G0W0@r2SCAN, before the exciton gives B1 KCl a computed G0W0 band gap without excitonic effects of 8.51 eV.
r2SCAN+rVV10 predicts that the NbTe₄(100) surface (space group #124) has a γ_surf of 0.27 J/m^2.
As measured, CrTaO4 (alloy, P42/mnm) has a band gap of 2.82 eV (UV-vis diffuse reflectance). HSE predicts that CrTaO₄ (space group #109) has a computed bandgap of 3.74 eV.
r²SCAN gives the antifluorite Li₂O(110) surface (remark: on (110), C next to Li, H to O) an energy barrier for dissociating gaseous CH₄ on the surface (r²SCAN) of 0.787 eV, a dissociation barrier of adsorbed CH₄ (r2SCAN) of 0.91 eV, a r2SCAN transition-state energy for CH₄ dissociation of 0.79 eV and an E_ads(dissociated CH₄, adjacent fragments, r2SCAN) of 0.75 eV.
G0W0@r2SCAN predicts that Sb(N3)3 (space group P-1) (start: r²SCAN) has a minimum over k of Ec(k) − Ev(k) in r2SCAN-based G0W0 of 4.36 eV and a G₀W₀/r²SCAN gap difference Eg(direct) − Eg(fundamental) of 0.03 eV.
HSE06+D3 predicts that In₃Ga₅O₁₂ (space group #230) has a cell volume per atom of 10.8 A^3/atom.
HSE gives CaHo₂ZrN₄ (space group #42) (remark: 4f levels left out) a computed bandgap of 1.79 eV.
r²SCAN gives SrZn2N2 (space group P-3m1) a ρ_calc of 6.09 g/cm^3, a decomposition energy (negative if stable) of -2 meV atom⁻¹ and an E_coh of 3.28 eV per atom.